{"compound": "Na2Nb2Se3Te", "space_group": "P3m1", "method": "DD-r2SCANH", "computed E_g^dir [eV]": 1.418}
{"compound": "Y4HfZr3O14", "space_group": "R-3m, No. 166", "system": "-3% isotropic strain within the (0001) plane", "method": "WC", "computed E_g^dir [eV]": 2.683}
{"compound": "6H hexagonal perovskite Ba3SrTa2O9", "method": "HSE06", "computed E_g^dir [eV]": 5.828}
{"compound": "YGaH4F2", "space_group": "I4/mmm, No. 139", "method": "PBEsol", "computed E_g^dir [eV]": 2.773}
{"compound": "Mg2Cd3Se4Te", "space_group": "Imm2, No. 44", "method": "HSE06", "computed E_g^dir [eV]": 1.794}
{"compound": "MgSc2O4", "space_group": "Cmce, No. 64", "system": "in the unit cell of MgLu2O4", "method": "HSE06", "computed E_g^dir [eV]": 4.889}
{"compound": "ScAgTe2", "space_group": "P3m1", "method": "DD-RSH-CAM+SOC", "computed E_g^dir [eV]": 1.673}
{"compound": "Se", "space_group": "C2221", "system": "+1% uniaxial strain along [100], other dimensions held", "method": "HSE06+D3(BJ)", "computed E_g^dir [eV]": 2.086, "experimental value": "unstrained Se (P3221): smallest direct gap 1.95 eV (at an unstated temperature)"}
{"compound": "Cs3MoO3H3", "space_group": "R3, No. 146", "method": "r2SCAN0", "computed E_g^dir [eV]": 5.145}
{"compound": "HfZr2TiO8", "space_group": "C222, No. 21", "system": "-3% isotropic strain within the (010) plane", "method": "DSH", "computed E_g^dir [eV]": 6.330}
{"compound": "zinc monoxide", "space_group": "R3m, No. 160", "system": "-3% isotropic strain within the (10-10) plane", "method": "HSE06", "computed E_g^dir [eV]": 2.406, "strain energy E_s [meV atom⁻¹]": 13.88, "average in-plane stress (tensile positive) [GPa]": -5.913, "experimental value": "unstrained ZnO (wurtzite, P63mc): band gap 3.35 eV (300 K, direct)"}
{"compound": "AgBSe2", "space_group": "C2/c, No. 15", "method": "r2SCAN", "computed E_g^dir [eV]": 1.688}
{"compound": "carbon bisulfide", "space_group": "P42/mnm, No. 136", "system": "2 GPa", "method": "HSE06", "computed E_g^dir [eV]": 3.365}
{"compound": "PtCuPS2", "space_group": "Cmc21, No. 36", "method": "HSE06", "computed E_g^dir [eV]": 1.269}
{"compound": "KNaSr2Cl6", "space_group": "R3", "system": "-2.4% biaxial strain in the (10-10) plane", "method": "HSE06", "computed E_g^dir [eV]": 6.641, "hole effective mass m_h* harmonically averaged over directions [m₀]": 1.554, "strain energy E_s [meV atom⁻¹]": 3.619, "average in-plane stress (tensile positive) [GPa]": -0.679}
{"compound": "Cs2SiH6", "space_group": "Fm-3m", "system": "+2% uniaxial strain along [001]", "method": "HSE06", "computed E_g^dir [eV]": 3.715, "strain energy E_s [meV atom⁻¹]": 0.379, "σ_uniaxial (tensile > 0) [GPa]": 0.427}